crystal; space group; system; theory; result; experimental value
tetrafluorosilane; I-43m, No. 217; -; HSE06; calculated minimum direct band gap 11.13 eV; -
YbCuP; P6_3/mmc, No. 194; -; r2SCAN; net magnetization 0.00 μB/atom; -
TiFe; Cmmm, No. 65; -; PBE; E_f -0.35 eV per atom; TiFe (Pm-3m): formation enthalpy = -45 kJ/mol (at 298 K, by solution calorimetry)
Ca3Ta2Mo2O12; Pm; -; r2SCAN+U; "largest local moment 1.05 μ_B; saturation magnetisation μ_0M_s 0.00 T; energy of the lowest non-ferromagnetic order relative to the ferromagnetic state -14 meV per magnetic atom"; -
γ-ferrous orthosilicate; Fd-3m, No. 227; -; r2SCAN+U; E_f -2.19 eV per atom; formation enthalpy = -1471 kJ/mol (γ, 298 K)
Han purple; Fmmm, No. 69; -; r2SCAN; E_f -2.56 eV per atom; -
AgZnVS4; I-4, No. 82; -; r2SCAN+rVV10; E_f -0.66 eV per atom; -
PCl3; Pnma; scheme: TS, parts: molecules; PBE+TS; "volume in PBE+TS 31.28 Å³ per atom; lattice energy in PBE+TS 39.3 kJ/mol"; -